Within r2SCAN, LaZnAl [C2/m] is found to have a r2SCAN electron-phonon resistivity at room temperature in the lowest-resistivity direction, including any SOC correction of 47.36 μΩ cm.
LuInO$_{3}$ [P6$_{3}$cm] was studied in r2SCANh, where its magnetic moment equals 0.0 μB/atom.
P$_{2}$Se$_{3}$ [P2$_{1}$/c] was studied in HSE06, where its calculated min. direct gap equals 2.63 eV.
Within r2SCAN, OsGe2 [C2/m] is found to have a calculated density of 11.83 g/cm³, a formation energy with respect to competing phases of -11 meV atom⁻¹, a cohesive energy per atom of 5.35 eV atom⁻¹ and a density of states at the Fermi level of 0.09 per eV per atom. In the lab, OsGe2 (C2/m) shows a density of 11.1 g/cm³ (monoclinic, pycnometric).
The (100) surface of BaCu2O2 [I41/amd] was studied in r2SCAN, where its ionization energy equals 3.4 eV.
The (100) face of Cu$_{2}$CdSiTe$_{2}$Se$_{2}$ [C2] was studied in r2SCAN, where its γ$_{surf}$ equals 0.3 J m⁻².
SrY$_{4}$GeTe$_{5}$ [C2/m] (temperature: 300) was studied in Boltzmann equation in PET-MAD, on a structure that the potential relaxed and DFT didn't, where its Tr(κ$_{L}$)/3 at room temperature (BTE, ML interatomic potential) equals 3.17 W m⁻¹ K⁻¹, its lattice contribution to the thermal conductivity at room temperature, maximum over all directions (Boltzmann transport, machine-learnt potential) equals 4.22 W m⁻¹ K⁻¹, its Boltzmann-transport lattice thermal conductivity κ$_{l}$ along the poorest-conducting direction at room temperature from a machine-learned force field equals 2.35 W m⁻¹ K⁻¹, its κ$_{L}$ anisotropy (max/min) at room temperature from the phonon BTE with an ML potential equals 1.80, its mean phonon thermal conductivity κ$_{ph}$ at room temperature for isotopically pure material (Boltzmann transport, machine-learned force field) equals 3.22 W m⁻¹ K⁻¹ and its mean relative phonon linewidth at room temperature (BTE, machine-learning potential) equals 1.79 %.
Within r2SCAN, Gd2S3-type Sc$_{2}$O$_{3}$ is found to have a shear modulus of 76 GPa and a Young's modulus (Y) of 200 GPa. In the lab, Sc2O3 (Ia-3) shows a Young's modulus of 221 GPa. In the lab, Sc2O3 (cubic, Ia-3) shows a shear modulus of 90 GPa (293 K).
Sr5TaN5 [Pbcm] was studied in AMSET (on r2SCAN's bands), where its photodiode electron mobility μ$_{n}$ equals 52.6 cm²/(V s) and its μ$_{p}$ in the photodiode equals 1.4 cm²/(V s).
Si$_{8}$Te$_{7}$Se [R3m] (temperature: 300) was studied in Boltzmann equation in the hybrid HSE06, where its phonon ⟨Γ/ω⟩ at room temperature (HSE06, BTE) equals 1.75 %.
Ca$_{4}$Rh$_{5}$P$_{5}$ [Cmcm] was studied in r2SCAN+rVV10, where its calculated density equals 5.58 g/cm³, its formation energy with respect to competing phases equals 62 meV atom⁻¹, its cohesive energy per atom equals 5.05 eV atom⁻¹ and its density of states at the Fermi level equals 0.52 per eV per atom.
CdZn2Te3 [Cc] was studied in an independent-particle absorption spectrum (r2SCAN, shifted to HSE06's gap), where its photon energy at which the absorption coefficient reaches 1 μm⁻¹ equals 2.04 eV, its Δn(ω→0) in the IPA equals 0.010, its spread of the absorption onset energy E$_{onset}$ between polarisations equals 0.01 eV, its static refractive index in the independent-particle approximation equals 2.71, its ion-clamped dielectric constant within the independent-particle approximation (IPA) equals 7.35 and its photovoltaic efficiency limit for an absorber thickness of 50 nm equals 8.1 %.